DFT results

1. AlB2-type B2Hf, +0.75% biaxial strain in the (10-10) plane: hybrid DFT (HSE06) D(E) averaged from about 0.2 eV below to about 0.2 eV above EF 0.089 states/eV per atom, E_strain 2.230 meV/atom, mean in-plane stress σ∥ (positive = tensile) 4.741 GPa
2. AuNi4Zr (#216): DFT-PBEsol D(E) averaged from about 0.2 eV below to about 0.2 eV above EF 0.637 states/eV per atom, Voigt–Reuss–Hill shear modulus 98.39 GPa, E_VRH 255.3 GPa, elastic stiffness c11 324.9 GPa, elastic stiffness c12 152.7 GPa, elastic stiffness c44 107.6 GPa
3. Al5As6In2Sb (#160): GW (G0W0 from HSE06) (remark: doubtful) computed minimum direct band gap 0.814 eV
4. gamma-H4NBr (P4/nmm): r²SCAN+D3(BJ) volume per atom 10.8 Å3/atom; vs expt.: volume 11.70 Å³/atom (diffraction)